First-principles data

1. D019 WCo3 in P63/mmc, -3% biaxial strain in the (0001) plane, other dimensions held: PET-OMat-S (machine-learned potential) ΔE vs. the undeformed cell 44.77 meV/atom, mean biaxial stress (tension positive) -22.67 GPa
2. K3La3S3Te2Se in Cm: N12 volume per atom 32.0 Å³ per atom
3. gupeiite (triiron silicide), uniaxial strain ∥ [001]: -0.8%: HISS (remark: doubtful) volume per atom 12.3 Å³ per atom [lab value: unstrained Fe3Si (Fm-3m): volume = 11.34 Å³/atom (diffraction)]
4. cubic InScCu₄ in No. 216: HSE06 calculated band gap Eg 0.00 eV
5. trigonal Hf₄SnS₆Se₄ in No. 156: r2SCAN+D3(BJ)-ATM effective mass of electrons 0.54 m₀
6. Li2CdSnBr6 in R3, -1.5% biaxial strain in the (10-10) plane: GLLB-SC calculated band gap Eg 3.75 eV
7. tetragonal CdIn₂SiN₄ in No. 121, pressure: 10 GPa: r2SCAN softest optical mode frequency at q = 0 (negative if unstable) 120.6 cm^-1
8. trigonal indium(I) selenide in No. 164: rSCAN calculated band gap Eg 0.00 eV
9. monoclinic VZr₂Se₂S₄ in No. 12: PET-OMat-S (machine-learned potential) (remark: doubtful: it includes the strain energy of another functional's geometry) energy relative to the composition-weighted average of VZr₂S₆ and VZr₂Se₆ in their P3̄1m forms -0.608 meV/atom
10. AlNiP in P-6m2: HSE06 calculated band gap Eg 0.00 eV
11. tetragonal FePdPt₂ in No. 123, uniaxial strain ∥ [110]: +1.5%: PET-OMat-S (machine-learned potential) volume per atom 14.9 Å³ per atom
12. trigonal TiMo₃CN₃ in No. 156: PBEsol formation energy from the elements -0.78 eV/atom
13. monoclinic TaAu₂ in No. 11: HSE06 density of states within about 0.4 eV of the Fermi energy 0.412 states/eV per atom
14. rhombohedral LaSc₂AlN₄ in No. 160: PET-OMAD-S (machine-learned potential) VRH shear modulus G 67.47 GPa, VRH Young's modulus 179.3 GPa, C11 248.2 GPa, C12 156.1 GPa, C13 105.3 GPa, C33 346.2 GPa
15. tetragonal MgAl₂Se₄ in No. 82: PBEsol volume per atom 25.0 Å³ per atom
16. tetragonal LiNiBr₄ in No. 82: AM05+SOC magnetic moment 0.00 μB per atom
17. TaNbAsP in Pc, +1.5% biaxial strain in the (010) plane, other dimensions held: r2SCAN calculated band gap Eg 0.00 eV
18. orthorhombic CuCOBr in No. 31: rVV10 (remark: without LO-TO splitting) top zone-centre optical mode 2054 cm^-1
19. Mg2Zn3Al in R-3m: r2SCAN density of states within about 0.2 eV of the Fermi energy 0.303 states/eV per atom
20. rhombohedral RbCrF₆ in No. 148: optPBE-vdW magnetic moment 0.12 μB per atom
21. monoclinic lead titanium oxide in No. 11: r2SCAN+rVV10 (remark: doubtful: it includes the strain energy of another functional's geometry) formation energy from the elements -2.56 eV/atom [lab value: PbTiO3 (P4mm): formation enthalpy = -2.468 eV/atom (single crystal, 298 K, Knudsen effusion mass spectrometry with DSC heat capacities)]
22. trigonal ordered Ga₀.₂₅Al₀.₇₅N in No. 156, pressure: 20 GPa: PBEsol calculated minimum direct band gap 3.929 eV [lab value: Ga0.25Al0.75N (alloy, wurtzite, P63mc): band gap = 5.25 eV (film, 300 K, deep-UV photoluminescence)]
23. LaMnSbO6 in P312, -1% biaxial strain in the (10-10) plane: HSE06 magnetic moment 0.33 μB per atom
24. tetragonal B₃N₂P in No. 119, pressure: 9 GPa: GFN1-xTB (tight binding) softest optical mode frequency at q = 0 (negative if unstable) 328.5 cm^-1